Formula, Space group, Case, Method, Theoretical band gap [eV], measured
InGaO3, Cmc21, ε_biax = -1% in the (010) plane, rev-vdW-DF2, 1.5, "unstrained InGaO3 (β-Ga2O3 type, C2/m): band gap = 3.3 eV (approximate)"
AsS, C2/c, at a pressure of 3 GPa, rev-vdW-DF2, 0.9, "AsS (P21/c) at ambient pressure: band gap = 2.4 eV (single crystal, photoconductivity threshold)"
Co3Si, P63/mmc, -1.5% [1-100] uniaxial strain, DFT (PBEsol), 0.0, "unstrained Co3Si (phase not stated): band gap = 0 eV (metallic, no gap)"
COS, R3m, at a pressure of 1 GPa, HSE06+D3, 5.9, -
PtPdGe2, Pmn21, -0.75% biaxial strain in the (001) plane, DFT (PBEsol), 0.0, -
Heusler MnFe2Si, -, ε_biax = -1% in the (001) plane, r2SCAN meta-GGA, 0.0, -
ordered YTi0.5Hf1.5Ir3, Immm, -, HSE06 hybrid DFT, 0.0, -
Au6Cd, R-3, in the Au6Ga lattice, HISS, 0.0, -
Rb2PuCl6, P-3m1, -, HISS, 3.9, -
ordered Mg0.25Hg0.75Te0.25Se0.75, Cm, -, HSE06 hybrid DFT, 0.4, -
MnIr3, Pm-3m, -, DFT (PBEsol), 0.0, -
ordered Mg1.5Zn0.5PbS2Se, P1, -, HSE06 hybrid DFT, 2.6, -
Ag2GeS3, Cc, ε_biax = -1.5% in the (001) plane, MN15, 3.1, "Ag2GeS3 (Cmc21): optical gap = 2.04 eV (extrapolated as for an indirect gap, at an unstated temperature, by diffuse reflectance, on a polycrystalline sample)"
ordered Si0.5Ge1.5N2O, P1, "under biaxial strain of +4.5% in the (001) plane, other dimensions fixed", B1WC, 3.9, -
HoY2O4I, P4/mmm, in the HoBi2O4I lattice, PBEsol+SOC, 0.4, -
C4H20B4Cl2N2O6, P-1, "uniaxially strained by +2.4% along [010], zero transverse strain", DD-RSH-CAM, 8.4, -